Simulation summary

- AlCsBr$_{4}$ (I4$_{1}$/a): r2SCAN+rVV10 cell volume per atom 38 Å³ per atom [measured: AlCsBr4 (Pnma): volume = 38.05 Å³/atom (293 K, diffraction)]
- KFeTeO6 (P312): r2SCAN+rVV10 cell volume per atom 14 Å³ per atom
- PtUSb (Imm2): DFT (PBE) cell volume per atom 23 Å³ per atom
- LaPbTlSe$_{6}$ (I422): hybrid DFT (HSE06) theoretical minimum direct band gap 1.53 eV
- TlNaF$_{4}$ (I4$_{1}$/amd): optB86b-vdW ΔH$_{f}$ -2.2 eV/atom
- TiCu$_{3}$Te$_{2}$ (R$\bar{3}$m): HSE06+D3 magnetization M 0.1 Bohr magnetons per atom
- Ni$_{8}$La$_{2}$B$_{2}$H (Cmm2): DFT (r2SCAN) magnetization M 0.0 Bohr magnetons per atom
- Zr$_{2}$HfSe$_{4}$S$_{2}$ (P3m1): hybrid DFT (HSE06) theoretical bandgap 0.9 eV
- Ba2PoI2 (R-3m): rev-vdW-DF2 ΔH$_{f}$ -1.7 eV/atom
- Zr$_{2}$Gd$_{2}$N$_{3}$ (C2/m): DFT (r2SCAN) mass density 8.05 g/cm^3, energy relative to competing phases 41 meV/atom, crystal binding energy relative to isolated atoms 6.43 eV/atom, density of states at the Fermi level 0.28 per eV per atom
- Na6Ni5As6 (C222): the learned potential PET-OMATPES, at its own relaxed structure and not DFT's average atomic volume at the MLIP-relaxed geometry 18.81 Å³ per atom, formation energy from geometry optimization with a machine learning interatomic potential alone -0.422 eV/atom, energy above hull (E$_{hull}$) from relaxation with only a machine learning interatomic potential 30 meV/atom
- CdAg$_{2}$O$_{4}$ (P2/c): DFT (r2SCAN) ΔH$_{f}$ -0.3 eV/atom